1. 2H-silicon carbide (P6_3mc, #186): LDA cell volume per atom 10.2 Å^3/atom [lab value: volume = 10.34 Å³/atom (diffraction)]
2. rhombohedral Cu3VS3Se (R3m, #160): PBEsol E_form -0.60 eV per atom
3. trigonal zinc(II) sulfide (P3m1, #156), biaxial ε∥ = -1%, (10-10) plane: Stillinger-Weber (force field) E_strained − E_unstrained 1.291 meV atom⁻¹, average of the two in-plane principal stresses (tension taken as positive) -1.103 GPa
4. monoclinic Sr3NF3 (P2_1/m, #11), at the lattice parameters of Ba3NF3: PET-MAD-S 1.6 (machine-learned potential) (remark: without LO-TO splitting) ω_max(Γ) 385 cm-1
5. tetragonal Ru3RhSn8 (P422, #89), biaxial ε∥ = +2%, (100) plane: MACE-MPA-0 (machine-learned potential) (remark: without LO-TO splitting) ω_max(Γ) 162 cm-1
6. monoclinic Cd2Hg2SSe2Te (C2, #5): Stillinger-Weber (force field) cell volume per atom 28.5 Å^3/atom
7. Cu2InN (R-3m): HSE03 computed energy band gap 0.00 eV
8. monoclinic Ba3SSe2 (C2/c, #15), at the lattice parameters of Pb3SSe2: r2SCAN computed direct gap Eg,dir 1.968 eV